Simulation summary

Q: What does r2SCAN+rVV10 give for HfS3 [P21/m, No. 11]?
A: The mean atomic volume is 20.3 Å^3/atom.

Q: What does DFT (PBEsol) give for ordered SnS1.25Se0.75 [Cm, No. 8]?
A: The mean atomic volume is 24.3 Å^3/atom.

Q: What does r2SCAN meta-GGA give for TlInSe2 [I4/mcm, No. 140]?
A: The mean atomic volume is 28.8 Å^3/atom.
In the lab, it shows a volume of 27.90 Å³/atom (diffraction).

Task: estimate the PBE+D3(BJ) result for AuBi [P4/mmm, No. 123].
Answer: mean atomic volume 23.2 Å^3/atom

Q: What does PET-MAD-S 1.6 (machine-learned potential) give for Pb2SnTiO6 [P4mm, No. 99] (+1.2% uniaxial strain along [110])?
A: The mean atomic volume is 13.3 Å^3/atom.

Q: What does r2SCAN+D3(BJ) give for cristobalite-like BPO4 (+0.75% biaxial strain in the (001) plane)?
A: The mean atomic volume is 10.4 Å^3/atom.
In experiments on unstrained BPO4 (I-4), the volume is 10.38 Å³/atom (diffraction).

Task: estimate the SevenNet-l3i5 (machine-learned potential) result for ZrSiGe2 [P-4m2, No. 115] (remark: doubtful: it relaxed to a cell whose proportions differ from the given one's by over 8%).
Answer: mean atomic volume 24.1 Å^3/atom

Task: estimate the CHGNet 0.3.0 (machine-learned potential) result for LiTi8O13 [R-3] (at 4 GPa).
Answer: mean atomic volume 10.7 Å^3/atom

Task: estimate the DFT (PBEsol) result for Sc2InN3 [C2/m, No. 12].
Answer: mean atomic volume 11.7 Å^3/atom

Task: estimate the DFT (PBEsol) result for NaMgHI2 [P2/m, No. 10].
Answer: mean atomic volume 25.6 Å^3/atom

Task: estimate the MACE-MPA-0 (machine-learned potential) result for HfSnS4 [Cmmm, No. 65] (-0.8% biaxial strain in the (001) plane).
Answer: mean atomic volume 22.8 Å^3/atom

Task: estimate the DFT (PBE) result for rock-salt BaSe (at 0.5 GPa).
Answer: mean atomic volume 36.6 Å^3/atom
When BaSe (Fm-3m) at ambient pressure is measured, the volume is 35.94 Å³/atom (diffraction).

Task: estimate the DFT-LDA result for SrCaHf2O6 [P4/mmm, No. 123] (at 2 GPa).
Answer: mean atomic volume 13.1 Å^3/atom

Task: estimate the DFT (PBEsol) result for TiW2NbC4 [Pmm2, No. 25].
Answer: mean atomic volume 10.6 Å^3/atom

Task: estimate the PET-OMat-S (machine-learned potential) result for W3Ru3AlSi2 [P-62m, No. 189] (at 8 GPa).
Answer: mean atomic volume 14.0 Å^3/atom

Q: What does DFT (PBEsol) give for ZrWSi2 [Pmmm, No. 47] (at 9 GPa)?
A: The mean atomic volume is 15.0 Å^3/atom.

Task: estimate the GFN1-xTB (tight binding) result for SiC [P63/mmc].
Answer: mean atomic volume 15.5 Å^3/atom
In the lab, SiC (R3m) shows a volume of 10.36 Å³/atom (diffraction).

Task: estimate the DFT-LDA result for Pb3SSe2 [P-3m1, No. 164].
Answer: mean atomic volume 26.1 Å^3/atom

Q: What does DFT-LDA give for Cu2NF [P-4m2, No. 115]?
A: The mean atomic volume is 11.0 Å^3/atom.

Task: estimate the SevenNet-0 (machine-learned potential) result for HfZr3C4 [Pm-3m] (+1% uniaxial strain along [111]).
Answer: mean atomic volume 13.1 Å^3/atom

Task: estimate the DFT (PBEsol) result for Co6Cu [R-3m, No. 166] (+2% biaxial strain in the (0001) plane).
Answer: mean atomic volume 10.8 Å^3/atom

Q: What does DFT (PBEsol) give for W4FeNiB4 [C2/m, No. 12] (-1.5% biaxial strain in the (100) plane)?
A: The mean atomic volume is 10.0 Å^3/atom.

Q: What does CHGNet 0.3.0 (machine-learned potential) give for IrCoAl2 [P4/mmm, No. 123] (+2.4% uniaxial strain along [100])?
A: The mean atomic volume is 12.8 Å^3/atom.

Q: What does r2SCAN meta-GGA give for Zr2Rh [I4/mcm]?
A: The mean atomic volume is 19.9 Å^3/atom.

Task: estimate the DFT (PBE) result for PrFe4P6 [C2/c].
Answer: mean atomic volume 14.1 Å^3/atom

Task: estimate the CHGNet 0.3.0 (machine-learned potential) result for wurtzite BAs (+1% biaxial strain in the (0001) plane).
Answer: mean atomic volume 14.3 Å^3/atom
When unstrained BAs (F-43m) is measured, the volume is 13.63 Å³/atom (diffraction).

Task: estimate the MACE-MPA-0 (machine-learned potential) result for Sb [Im-3m].
Answer: mean atomic volume 26.8 Å^3/atom
When Sb (R-3m) is measured, the volume is 29.99 Å³/atom (78 K, diffraction).

Q: What does DFT-LDA give for cubic BaSnO3 [Pm-3m, No. 221]?
A: The mean atomic volume is 13.7 Å^3/atom.
Measurements on it find a volume of 13.87 Å³/atom (diffraction).

Q: What does DFT (PBEsol) give for Ba3WS6 [Fm-3m, No. 225] (at 3 GPa)?
A: The mean atomic volume is 26.7 Å^3/atom.

Q: What does DFT (PBEsol) give for InGaAl4N6 [Cm, No. 8] (-0.8% biaxial strain in the (100) plane)?
A: The mean atomic volume is 11.2 Å^3/atom.

Q: What does DFT (PBE) give for GaSb [I-4m2, No. 119]?
A: The mean atomic volume is 24.4 Å^3/atom.

Task: estimate the PET-MAD-S 1.6+D3(BJ) (machine-learned potential) result for Cd4SSe3 [Pm].
Answer: mean atomic volume 27.4 Å^3/atom